First-principles data

PET-MAD-S 1.6 (machine-learned potential) predicts that WTaCN in No. 160 has an elastic constant C44 of 87.93 GPa.
In experiments on unstrained In2O3 (R-3c), the volume is 12.61 Å³/atom (diffraction). DFT (PBEsol) gives In₂O₃ in No. 12 (+0.5% uniaxial strain along [001]) a volume of 13.2 Å³ per atom.
PET-OMat-S (machine-learned potential) gives Y2In3BP6 in Cm an energy of formation of -0.39 eV per atom.
vdW-DF-cx predicts that NbFe6Pb6 in P6/mmm has a theoretical band gap of 0.00 eV.
SevenNet-0 (machine-learned potential) predicts that WHf₃C₄ in No. 166 has a volume of 12.0 Å³ per atom.
rev-vdW-DF2 predicts that SnGeSeTe in Pmn21 (+2% uniaxial strain along [001]) has an energy relative to the unstrained cell of 0.625 meV/atom and a uniaxial stress, positive in tension of 0.404 GPa.
DFT (PBEsol) predicts that HfSiC₂ in No. 160 has a volume of 13.0 Å³ per atom.
LAK gives Ru₂TiCrO₈ in No. 10 (remark: doubtful) a density of states within about 0.4 eV of the Fermi level of 0.642 states/eV per atom.
SCAN gives CaCdMg₂Se₄ in No. 8 (remark: doubtful: it includes the strain energy of another functional's geometry) an energy of formation of -1.36 eV per atom.
Experiment gives Ga4As3P (alloy, F-43m) a band gap of 1.72 eV (film, photoluminescence). r2SCAN+D3(BJ) gives Ga₄As₃P in No. 8 (-1% biaxial strain in the (001) plane) a theoretical smallest direct gap of 1.224 eV.
In experiments on unstrained Ga2MgO4 (inverse spinel, Fd-3m), the density is 5.33 g/cm³. DFT (PBEsol) gives inverse spinel Ga₂MgO₄ in No. 74 (+2.25% uniaxial strain along [001]) a lattice constant a of 5.780 Å, a lattice constant b of 5.874 Å, a lattice constant c of 8.443 Å, a density of 5.277 g/cm³, a mean distance to the nearest neighbour of 1.918 Å and a shortest distance from Mg to its first shell of neighbours of 2.033 Å.
rigid-ion Morse (force field) predicts that SnSiO₄ in No. 47 (at 10 GPa) has a volume of 9.8 Å³ per atom.